Calculated properties

| Crystal | Space group | Case | Theory | Remark | Result | measured |
|---|---|---|---|---|---|---|
| o-Ni4B3 | - | - | PBEsol | - | volume 8 Å³/atom | volume = 8.36 Å³/atom (diffraction) |
| CoPd2PtTe6 | R-3 | - | r2SCAN | - | volume 23 Å³/atom | - |
| GeGaBiSe | P3m1 | - | rev-vdW-DF2 | - | bulk modulus 32 GPa | - |
| monoclinic NaHO | - | - | RPA@r²SCAN | doubtful: it includes the strain energy of another functional's geometry | formation energy -1.5 eV/atom | NaHO (rhombic, Cmcm): formation enthalpy = -1.47 eV/atom (298 K) |
| Gd2AgZn | P4/mmm | +1% biaxial strain in the (001) plane | HSE06 | - | volume 25 Å³/atom | - |
| NbSCl2 | C2, monoclinic | - | PET-OMAD-S+D3(BJ) (machine-learned potential) | - | formation energy -1.2 eV/atom | - |
| Pb6STe5 | C2/m | +2% biaxial strain in the (010) plane, other dimensions held | PBEsol | - | energy relative to the unstrained cell 7.919 meV/atom; mean in-plane stress, positive in tension 1.990 GPa | - |
| hexagonal cadmium telluride | - | - | Stillinger-Weber (force field) | - | shear modulus (Hill average) 19.94 GPa; Young's modulus (Hill average) 51.76 GPa; elastic constant C11 70.58 GPa; elastic constant C12 30.35 GPa; elastic constant C13 26.96 GPa; elastic constant C33 73.96 GPa | CdTe (F-43m): shear modulus = 14.2 GPa, Young's modulus = 35.9 GPa (ceramic, 298 K, hot pressed) |
| TlRbSn2O3 | R-3m | - | PBEsol | - | hole mass (harmonic mean over directions) 0.238 m_e; median energy of the optical transitions 3.588 eV | - |
| SrSbAsO6 | P-31c | - | r2SCAN | doubtful | hole mass (harmonic mean over directions) 4.609 m_e | - |
| Ba2TlPCl2 | P-6m2, hexagonal | - | MS2 | - | mean electron effective mass 0.45 m_e | - |
| GdAg2In | Fm-3m | +4.5% shear strain between [110] and [001] | HISS | - | density of states within about 0.2 eV of the Fermi level 0.264 states/eV per atom; spin polarisation near the Fermi level -13.00 %; largest spin moment on one atom 7.111 μB | - |